Simulation summary

monoclinic Mg$_2$Be$_4$P$_3$N (space group Cm), (010) surface plane, 5.3 Å thick film | DFT-PBEsol | specific surface energy: 0.84 J m⁻²
monoclinic HfSn$_4$S$_{10}$ (space group C2/m), two-dimensional (2D) nanosheet, 2 monolayers | optB88-vdW (remark: doubtful: the k-mesh, or the interpolation on it, may be too coarse) | calculated band gap E$_g$: 0.87 eV
monoclinic Na$_8$CdSb$_3$ (space group Cm), near pair | DFT (r2SCAN) | calculated largest E$_g$ near the Fermi energy: 0.487 eV | calculated highest occupied to lowest unoccupied eigenvalue gap: 0.487 eV
monoclinic TaW$_6$Mo (space group P2/m), neutral Mo$_{Ta}$ center, 32-atom supercell, referenced to the pure elements | DFT-PBE (remark: doubtful: it includes the strain energy of another functional's geometry) | formation energy E$_f$: 0.11 eV
anti-K2NiF4-type Ca$_4$As$_2$O, Sn$_{As}$ center, Sn doping level: 25% | DFT (LDA) | calculated largest E$_g$ near the Fermi energy: 0.789 eV | calculated highest occupied to lowest unoccupied eigenvalue gap: 0.000 eV
orthorhombic CoFe (space group Imma), (001) surface plane, 4.0 Å thick film | DFT-PBE | electronic density of states near the Fermi level (within about 0.2 eV): 0.764 states/eV per atom | spin polarisation near the Fermi level: -63.63 % | largest single-site spin moment (m$_{max}$): 2.862 Bohr magnetons
orthorhombic PdPt$_2$Au$_2$Ag (space group Amm2) | DFT-PBE (remark: doubtful: it includes the strain energy of another functional's geometry) | heat of formation: 0.02 eV/atom
hexagonal ordered Sn$_{1.5}$Ge$_{0.5}$C (space group P6$_3$mc) | DFT (LDA) | electronic density of states near the Fermi level (within about 0.4 eV): 0.172 states/eV per atom
tetragonal Fe$_4$Mn$_2$CoPt (space group P4/mmm) | DFT (r2SCAN) | cell volume per atom: 12.7 Å3/atom
hcp Co (space group P63/mmc), (0001) surface, 17.8 Å film | DFT-PBE | magnetization M: 1.68 Bohr magnetons per atom
cubic CuAl (space group Pm$\bar{3}$m) | EAM (force field) | cell volume per atom: 14.0 Å3/atom [measured: CuAl (C2/m): volume = 14.03 Å³/atom (diffraction)]
ordered Zr$_{0.5}$Ti$_{0.5}$O$_2$, (100)-oriented film, around 10 Å in thickness | hybrid DFT (HSE06) | calculated E$_g$ (direct): 4.231 eV